Crystal & Symmetry & System & Theory & Remark & Result & experimental value \\
\hline
Co2Fe & - & thin (0001)-oriented layer, about 12 Å thick ({111} on the underlying cubic axes), with Mn for the outermost Co & DFT-PBE & doubtful & E_vac − EF 5.1 eV & - \\
InN4Sc2Y & I-4m2, #119 & - & PET-OMat-S (machine-learned potential) & - & lowest zone-center optical phonon frequency (negative if imaginary) 115.2 cm^-1 & - \\
GeSiTi2 & P21/m, #11 & - & DFT-PBEsol & - & a-axis lattice constant 5.022 Å; lattice parameter b 3.633 Å; length of lattice vector c 13.42 Å; crystal density 5.420 g/cc; mean nearest-neighbour distance 2.500 Å; conventional unit cell angle β 100.4 degrees & - \\
Y2ScAlO6 & - & (11-20) film, about 8 Å thick & HSEsol & - & theoretical minimum direct band gap 5.226 eV & - \\
Mg5Pb & P-62m, #189 & Sn_Mg (next to 10 Mg and 2 Pb), 1 in 30 & DFT-r2SCAN & doubtful: it includes the strain energy of another functional's geometry & ΔE_sub -0.2 eV & - \\
L12 FePd3 & Pm-3m & (111) surface, 6.6 Å film & DFT-PBEsol & - & E_vac − EF 5.1 eV & - \\
Sc2V & P-6m2, #187 & - & DFT-PBE & - & electronic density of states near the Fermi level (within about 0.2 eV) 1.013 states/eV per atom; ⟨vF⟩ 2.772 10⁵ m/s; spin polarization near the Fermi level -45.13 %; largest on-site spin moment 1.287 μB & - \\
Ba2SSe3 & P1, #1 & - & PET-MAD-S 1.6 (machine-learned potential) & - & modulus of rigidity (Hill average) 12.26 GPa; E_Hill 32.69 GPa; ω_max(Γ) of the simulation cell 363.8 cm^-1; excess enthalpy over a mechanical mixture of C2/c BaS2 and C2/c BaSe2 11.34 meV atom⁻¹; ν (Hill average) 0.333; longitudinal wave velocity of the polycrystalline aggregate 3.266 km s⁻¹ & - \\
AgORb & I4/mmm, #139 & Co_Ag, 1 in 12 & DFT-r2SCAN & - & largest on-site spin moment 1.885 μB & - \\
hexagonal InN & - & - & DFT-r2SCAN & - & mean atomic volume 16 Å^3/atom & volume = 15.39 Å³/atom (diffraction) \\
Pt3Au2Ag & Amm2 & (010) surface, 6.9 Å film & DFT-PBEsol & - & E_vac − EF 5.0 eV & - \\
Co2Fe5Ni3 & P4/mmm, #123 & Zn_Fe (next to 8 Co and 4 Fe), 10% Zn & DFT-PBEsol & - & electronic density of states near the Fermi level (within about 0.4 eV) 0.993 states/eV per atom; spin polarization near the Fermi level -31.43 %; total magnetic moment per cell 32.01 μB; largest on-site spin moment 2.588 μB & - \\